First-principles data

DFT-r2SCAN run on cubic SnCsBr3 finished: ρ_calc = 4.140 g/cc, mean distance to the closest neighbouring atom = 3.151 Å, a = 5.819 Å, average of the 6 shortest interatomic distances from the Sn site = 2.910 Å [experiment: a = 5.796 Å (cubic perovskite, synchrotron powder XRD)]
DFT-PBE run on FeMo [#166] (remark: not the ground state) finished: ρ_calc = 9.235 g/cc, mean distance to the closest neighbouring atom = 2.662 Å, a = 2.703 Å, lattice parameter c = 12.94 Å, average of the 12 shortest interatomic distances from the Fe site = 2.683 Å [experiment: FeMo (P42/mnm): density = 9 g/cm³]
DFT-PBEsol run on L12 MnNi3 finished: ρ_calc = 8.906 g/cc, mean distance to the closest neighbouring atom = 2.479 Å, a = 3.505 Å, average of the 12 shortest interatomic distances from the Ni site = 2.479 Å [experiment: a = 3.59 Å (295 K)]
DFT-PBEsol run on PbSi3C2Ge2 [#8] finished: ρ_calc = 5.324 g/cc, mean distance to the closest neighbouring atom = 2.094 Å, a = 10.98 Å, unit-cell parameter b = 3.080 Å, lattice parameter c = 8.663 Å, cell angle beta (conventional cell) = 101.1 degrees